Relaxed structures from a DFT study of interstitial Ni in RuSi (P213)

They can include metastable forms and reference structures, such as a clean host or a free molecule. Learned potentials proposed many of the starting structures, and made any amorphous part.

A periodic cell (NiRu36Si36, net moment 2 μB), relaxed in HSE06 with forces of up to 0.16 eV/Å left:
73
Lattice="0 -4.7051 -9.4102 -9.4102 0 4.7051 -4.7051 9.4102 0" pbc="T T T"
Ru -5.255 2.943 -7.673
Si -2.809 -2.766 -7.468
Si -5.071 -4.343 -6.688
Si -5.118 0.411 -6.691
Si -5.139 5.129 -6.695
Ru -7.579 -0.561 -6.488
Ru -2.942 -0.571 -6.474
Ru -7.602 4.145 -6.517
Ru -6.381 -3.024 -5.367
Ru -1.779 -2.927 -5.273
Si -9.281 -1.937 -5.348
Ru -11.178 1.789 -5.271
Ru -6.41 1.881 -5.32
Si -4.27 -1.982 -5.114
Si -8.985 2.805 -5.114
Si -4.255 2.793 -5.094
Si -11.357 -0.386 -4.292
Si -1.931 -0.42 -4.304
Si -6.394 -0.136 -4.31
Si -11.335 4.272 -4.339
Si -6.612 4.293 -4.316
Ru -8.835 -4.135 -4.194
Ru -8.835 0.642 -4.138
Ru -4.115 0.567 -4.134
Ru -8.795 5.237 -4.135
Ru -4.136 5.273 -4.13
Ni -7.778 -1.601 -4.015
Ru -10.073 -1.808 -2.939
Ru -5.253 -1.839 -2.909
Ru -9.991 2.934 -2.917
Ru -5.265 2.918 -2.907
Ru -5.28 7.613 -2.931
Si -12.171 1.941 -2.769
Si -2.793 1.963 -2.793
Si -7.469 6.628 -2.767
Si -7.47 1.958 -2.75
Si -7.454 -2.978 -2.516
Si -9.822 0.378 -1.941
Si -5.124 0.36 -1.912
Si -9.778 5.114 -1.935
Si -5.11 5.108 -1.941
Ru -2.933 -0.607 -1.792
Ru -12.329 4.136 -1.786
Ru -7.614 4.124 -1.77
Ru -2.916 4.147 -1.785
Ru -7.613 -0.566 -1.704
Ru -1.875 1.736 -0.632
Ru -11.186 1.775 -0.584
Ru -6.487 1.776 -0.567
Ru -6.475 6.475 -0.578
Ru -11.153 6.435 -0.489
Si -9.018 -1.938 -0.407
Si -4.298 2.748 -0.435
Si -8.995 2.753 -0.419
Si -8.975 7.441 -0.404
Si -4.288 7.47 -0.434
Si -6.646 -0.413 0.447
Si -11.367 4.273 0.43
Si -6.626 4.285 0.414
Si -6.654 8.979 0.386
Ru -4.143 0.542 0.55
Ru -8.842 0.58 0.589
Ru -8.799 5.263 0.593
Ru -4.121 5.284 0.56
Ru -5.244 2.912 1.748
Ru -9.985 2.919 1.769
Ru -9.955 7.605 1.79
Si -7.434 1.937 1.927
Si -12.158 6.627 1.946
Si -7.435 6.661 1.915
Si -9.821 0.367 2.768
Si -9.787 5.139 2.772
Ru -12.326 8.805 2.893

A periodic cell (NiRu36Si36, charge -2), relaxed in HSE06:
73
Lattice="0 -4.7051 -9.4102 -9.4102 0 4.7051 -4.7051 9.4102 0" pbc="T T T"
Ru -5.261 2.934 -7.682
Si -2.806 -2.764 -7.474
Si -5.065 -4.355 -6.698
Si -5.139 0.402 -6.676
Si -5.138 5.139 -6.717
Ru -7.52 -0.575 -6.528
Ru -2.946 -0.571 -6.466
Ru -7.604 4.144 -6.526
Ru -6.365 -3.041 -5.389
Ru -1.784 -2.93 -5.274
Si -9.271 -1.946 -5.346
Ru -11.181 1.796 -5.276
Ru -6.406 1.918 -5.296
Si -4.271 -1.986 -5.116
Si -8.983 2.802 -5.099
Si -4.256 2.793 -5.084
Si -11.346 -0.381 -4.284
Si -1.935 -0.414 -4.301
Si -6.425 -0.14 -4.332
Si -11.342 4.276 -4.336
Si -6.605 4.284 -4.321
Ru -8.833 -4.155 -4.227
Ru -4.122 0.568 -4.123
Ru -8.873 0.652 -4.117
Ru -8.789 5.229 -4.132
Ru -4.146 5.282 -4.127
Ni -7.766 -1.632 -4.019
Ru -10.074 -1.814 -2.917
Ru -5.248 -1.845 -2.918
Ru -5.264 2.916 -2.883
Ru -10.001 2.951 -2.915
Ru -5.281 7.62 -2.936
Si -12.183 1.96 -2.764
Si -2.797 1.975 -2.79
Si -7.47 6.628 -2.772
Si -7.464 1.947 -2.75
Si -7.468 -2.974 -2.522
Si -9.823 0.385 -1.946
Si -5.138 0.35 -1.918
Si -9.784 5.121 -1.933
Si -5.108 5.108 -1.939
Ru -2.936 -0.614 -1.792
Ru -12.337 4.148 -1.762
Ru -7.619 4.115 -1.764
Ru -2.913 4.17 -1.774
Ru -7.614 -0.54 -1.72
Ru -1.894 1.743 -0.633
Ru -11.199 1.769 -0.59
Ru -6.481 1.777 -0.558
Ru -6.472 6.469 -0.586
Ru -11.164 6.448 -0.488
Si -9.018 -1.933 -0.418
Si -4.285 2.74 -0.445
Si -9.008 2.756 -0.407
Si -8.98 7.436 -0.41
Si -4.284 7.473 -0.433
Si -6.648 -0.416 0.439
Si -11.371 4.289 0.439
Si -6.621 4.279 0.418
Si -6.651 8.98 0.381
Ru -4.142 0.529 0.544
Ru -8.835 0.58 0.595
Ru -8.795 5.267 0.586
Ru -4.115 5.286 0.572
Ru -5.219 2.898 1.734
Ru -10.009 2.933 1.778
Ru -9.954 7.599 1.788
Si -7.425 1.936 1.92
Si -12.154 6.619 1.947
Si -7.428 6.646 1.928
Si -9.812 0.379 2.78
Si -9.743 5.129 2.802
Ru -12.32 8.799 2.881

A periodic cell (NiRu36Si36), relaxed in DD-RSH-CAM:
73
Lattice="0 -4.7051 -9.4102 -9.4102 0 4.7051 -4.7051 9.4102 0" pbc="T T T"
Ru -5.26 2.918 -7.65
Si -2.8 -2.752 -7.478
Si -5.063 -4.349 -6.696
Si -5.121 0.41 -6.682
Si -5.138 5.122 -6.698
Ru -2.932 -0.554 -6.473
Ru -7.563 -0.542 -6.517
Ru -7.591 4.149 -6.519
Ru -6.375 -3.037 -5.387
Ru -1.782 -2.92 -5.285
Si -9.252 -1.941 -5.341
Ru -11.179 1.785 -5.275
Ru -6.447 1.877 -5.307
Si -4.276 -1.971 -5.121
Si -8.99 2.803 -5.109
Si -4.273 2.792 -5.096
Si -11.356 -0.388 -4.293
Si -1.932 -0.415 -4.296
Si -6.413 -0.158 -4.307
Si -11.344 4.271 -4.334
Si -6.613 4.298 -4.313
Ru -8.859 -4.16 -4.205
Ru -8.835 0.641 -4.12
Ru -4.122 0.568 -4.136
Ru -8.799 5.24 -4.15
Ru -4.145 5.271 -4.138
Ni -7.746 -1.652 -4.012
Ru -5.245 -1.857 -2.898
Ru -10.048 -1.775 -2.924
Ru -9.993 2.934 -2.911
Ru -5.271 2.911 -2.904
Ru -5.28 7.608 -2.928
Si -12.175 1.94 -2.769
Si -2.789 1.961 -2.784
Si -7.475 6.632 -2.768
Si -7.47 1.958 -2.745
Si -7.461 -2.989 -2.515
Si -9.822 0.408 -1.939
Si -5.127 0.358 -1.917
Si -9.786 5.118 -1.939
Si -5.11 5.109 -1.941
Ru -2.923 -0.589 -1.796
Ru -12.327 4.134 -1.785
Ru -7.607 4.131 -1.779
Ru -2.908 4.155 -1.786
Ru -7.628 -0.569 -1.715
Ru -1.87 1.746 -0.608
Ru -11.198 1.786 -0.565
Ru -6.487 1.774 -0.563
Ru -6.481 6.48 -0.574
Ru -11.161 6.447 -0.478
Si -9.016 -1.937 -0.397
Si -8.994 2.765 -0.419
Si -4.296 2.753 -0.439
Si -8.976 7.448 -0.411
Si -4.29 7.477 -0.428
Si -6.647 -0.417 0.445
Si -11.366 4.272 0.433
Si -6.625 4.289 0.414
Si -6.644 8.974 0.391
Ru -4.138 0.539 0.542
Ru -8.846 0.58 0.578
Ru -8.812 5.259 0.572
Ru -4.12 5.279 0.553
Ru -5.235 2.905 1.747
Ru -9.975 2.915 1.774
Ru -9.948 7.595 1.791
Si -7.436 1.941 1.918
Si -12.159 6.624 1.943
Si -7.45 6.652 1.915
Si -9.82 0.375 2.767
Si -9.771 5.135 2.775
Ru -12.315 8.807 2.884

A periodic cell (NiRu36Si36, charge -2), relaxed in DD-RSH-CAM:
73
Lattice="0 -4.7051 -9.4102 -9.4102 0 4.7051 -4.7051 9.4102 0" pbc="T T T"
Ru -5.261 2.927 -7.671
Si -2.807 -2.761 -7.477
Si -5.064 -4.356 -6.699
Si -5.14 0.403 -6.677
Si -5.135 5.141 -6.717
Ru -7.513 -0.564 -6.529
Ru -2.941 -0.562 -6.464
Ru -7.594 4.149 -6.529
Ru -6.365 -3.043 -5.391
Ru -1.79 -2.924 -5.27
Si -9.272 -1.951 -5.35
Ru -11.182 1.799 -5.267
Ru -6.423 1.919 -5.294
Si -4.272 -1.982 -5.116
Si -8.983 2.805 -5.1
Si -4.26 2.798 -5.083
Si -11.345 -0.386 -4.283
Si -1.933 -0.413 -4.293
Si -6.421 -0.148 -4.333
Si -11.341 4.274 -4.336
Si -6.604 4.286 -4.318
Ru -8.835 -4.164 -4.233
Ru -8.873 0.646 -4.119
Ru -4.125 0.565 -4.13
Ru -8.792 5.227 -4.138
Ru -4.15 5.283 -4.139
Ni -7.77 -1.633 -4.018
Ru -5.253 -1.86 -2.911
Ru -10.066 -1.811 -2.904
Ru -10.002 2.943 -2.909
Ru -5.263 2.911 -2.879
Ru -5.277 7.614 -2.931
Si -7.466 1.947 -2.751
Si -12.187 1.955 -2.765
Si -2.804 1.979 -2.791
Si -7.473 6.629 -2.77
Si -7.469 -2.98 -2.524
Si -5.138 0.349 -1.918
Si -9.822 0.386 -1.938
Si -9.787 5.122 -1.933
Si -5.106 5.112 -1.941
Ru -2.927 -0.606 -1.795
Ru -12.329 4.146 -1.766
Ru -7.611 4.124 -1.771
Ru -2.905 4.185 -1.777
Ru -7.597 -0.54 -1.718
Ru -1.907 1.746 -0.629
Ru -11.207 1.775 -0.583
Ru -6.486 1.783 -0.552
Ru -6.474 6.472 -0.579
Ru -11.164 6.454 -0.48
Si -9.017 -1.929 -0.421
Si -4.283 2.744 -0.448
Si -9.009 2.761 -0.412
Si -8.977 7.439 -0.411
Si -4.282 7.48 -0.432
Si -6.643 -0.416 0.444
Si -11.37 4.287 0.441
Si -6.622 4.278 0.421
Si -6.644 8.979 0.381
Ru -4.144 0.522 0.538
Ru -8.841 0.578 0.582
Ru -8.804 5.259 0.576
Ru -4.119 5.283 0.563
Ru -5.214 2.891 1.74
Ru -10.007 2.921 1.776
Ru -9.948 7.59 1.794
Si -7.429 1.938 1.917
Si -12.156 6.619 1.946
Si -7.434 6.643 1.924
Si -9.814 0.382 2.781
Si -9.749 5.123 2.799
Ru -12.312 8.805 2.872
